First-principles data

With HSE06@PBE, we obtain for a (110) film of Y2Si2O7 (about 11 Å thick) an E_vac − E_VBM of 7.63 eV. When bulk BiCuOTe (P4/nmm) is measured, the band gap is 0.4 eV (approximate value). Calculations on the BiCuOTe (100) surface (space group P4/nmm) (film 8.1 angstroms in thickness) with GGA-PBE yield a calculated electronic band gap of 0.15 eV. With r²SCAN, we obtain for ordered Ge0.25Sn0.25Si0.5O2 (space group P2/m) a K_0 of 271 GPa. Calculations on the WBaO4 (110) surface (space group I4_1/amd) (film 11.3 angstroms in thickness) with HSE06@PBE yield a CBM depth below vacuum of 2.21 eV. With PBE+D3(BJ), we obtain for a Zn-for-Ga substitution (Zn_Ga) (next to 1 Ga and 3 Te) in ordered GaTe0.5S0.5 (space group P-6m2) (+1.5% biaxial strain in the (0001) plane (indexed on the ordered cell), 6.25% Zn doping) a lattice parameter a of 3.907 Å, an average bond length at the dopant site (4 nearest neighbors) of 2.559 Å and a change in average atomic volume of -0.453 %. Calculations on HfTi2TaSi8 (space group Pm) with GGA-PBEsol yield a density of states N(E) averaged over approximately E_F ± 0.4 eV of 0.362 states/eV per atom. Calculations on a free-standing 2D crystal of Al6Te3SeS2 with r²SCAN (remark: doubtful: the cell and its end members may not have kept one structure) yield a mixing energy relative to isostructural Al2TeSe and Al2TeS sheets of -2.128 meV atom⁻¹. Calculations on In substituting for Cd in spinel CdCr2O4 (space group Fd-3m) (1 in 4) with PBE0 (remark: doubtful: the moment doesn't fit the electron count, so bands are partly filled on this k-mesh) yield a calculated maximum bandgap in the neighbourhood of the Fermi energy of 3.014 eV, a calculated highest occupied to lowest unoccupied eigenvalue gap of 0.000 eV, a total spin magnetic moment of the cell of 24.75 Bohr magnetons and a maximum local spin moment of 3.015 Bohr magnetons. With GGA-PBEsol, we obtain for the (110) surface of L10 NiFe (space group P4/mmm) (5.2 Å film) a net magnetic moment μ of 1.77 Bohr magnetons per atom. With GGA-PBE, we obtain for the CoLiAs (100) surface (space group P4/nmm) (film 9.4 angstroms in thickness) a calculated electronic band gap of 0.00 eV. With DFT-LDA, we obtain for the ordered Zr0.5Ti0.5Si2 (010) surface (space group Amm2) (film 7.2 angstroms in thickness) a density of states N(E) averaged over approximately E_F ± 0.2 eV of 0.636 states/eV per atom. With GGA-PBEsol, we obtain for SnHfCdZnO6 (space group R3) a ρ of 7.909 g/cm^3, an average nearest-neighbor distance ⟨d_NN⟩ of 2.050 Å, a lattice parameter a of 5.401 Å, a c-axis length of 14.24 Å, a mean bond length at the Zn site for 3-fold coordination of 2.028 Å and a mean bond length at the Cd site for 3-fold coordination of 2.174 Å. With DFT-LDA, we obtain for a free-standing 2D crystal of ordered GeS0.25Se0.75 (space group Pmc2_1) (1 ML) an E_vac − E_VBM of 4.44 eV. Calculations on FeB-type TiSi (space group Pnma) with DFT-LDA yield a density of states N(E) averaged over approximately E_F ± 0.4 eV of 0.414 states/eV per atom. With RPBE, we obtain for the B2 AlRu (110) surface (space group Pm-3m) (film 10.6 angstroms in thickness) a density of states N(E) averaged over approximately E_F ± 0.2 eV of 0.991 states/eV per atom. With GGA-PBE, we obtain for the hcp Ru (10-10) surface (space group P6_3/mmc) (film 9.4 angstroms in thickness) an average nearest-neighbor distance ⟨d_NN⟩ of 2.624 Å, a distance between the top and bottom atomic planes of the slab of 7.618 Å and a shortest nearest-neighbor distance of 2.611 Å. Calculations on a N-for-O substitution (N_O) (site 1 of 2) in TaRb3O8 (space group I-42m) (1 out of 16) with revTPSS yield a calculated highest occupied to lowest unoccupied eigenvalue gap of 1.797 eV. Calculations on a free-standing 2D crystal of ordered InTe0.5Se0.25S0.25 (space group Pm) (1 ML) with r2SCAN+SOC yield a CBM depth below vacuum of 4.12 eV. With r2SCAN+D4, we obtain for a sheet of rhombohedral Sb2Te3 (space group R-3m) (2 layers) an E_vac − E_VBM of 4.88 eV. With GGA-PBE, we obtain for PtNiGe2 (space group Pmn21) (remark: doubtful: it includes the strain energy of another functional's geometry) an enthalpy of formation of -0.37 eV atom⁻¹. Calculations on Ca2CuGe (space group Amm2) with GGA-PBEsol yield a lattice parameter a of 4.295 Å, a lattice constant b of 4.466 Å and a c-axis length of 10.04 Å. With PBE+D3(BJ), we obtain for a sheet of Al2SeS (space group R3m) (2 layers) an average nearest-neighbor distance ⟨d_NN⟩ of 2.383 Å, a vertical distance between the top and bottom atoms of 12.82 Å and an average layer-to-layer distance of 8.003 Å. Experiment gives GeS (Pnma) a band gap of 1.69 eV (orthorhombic layered, 80 K, optical absorption). With PW91, we obtain for alpha-GeS a calculated electronic band gap of 1.11 eV. With GGA-PBEsol, we obtain for the (0001) surface of ScInO3 (space group R-3) (19.2 Å film) a CBM depth below vacuum of 3.30 eV.